{"formula": "Na6GeWO8", "sg": "#3", "xc": "PET-OMat-S (machine-learned potential)", "remark": "without LO-TO splitting", "highest phonon wavenumber at q = 0 (without LO–TO splitting) [1/cm]": 750}
{"formula": "VO2", "sg": "Fm-3m", "xc": "DFT-PBEsol", "V/N [Å³/atom]": 8.6, "observed": "VO2 (P21/c): volume 9.84 Å³/atom (diffraction)"}